1. FeSe₂ [P6₃/mmc]: PET-OMat-S (machine-learned potential) (remark: doubtful: it includes the strain energy of another functional's geometry) heat of formation -0.18 eV atom⁻¹ [experiment: FeSe2 (Pnnm): formation enthalpy -108.7 kJ/mol, or -0.3755 eV/atom (powder, 298.15 K, assessed thermochemical data)]
2. HfTaNb₂N₄ [P2/m]: r2SCAN heat of formation -1.35 eV atom⁻¹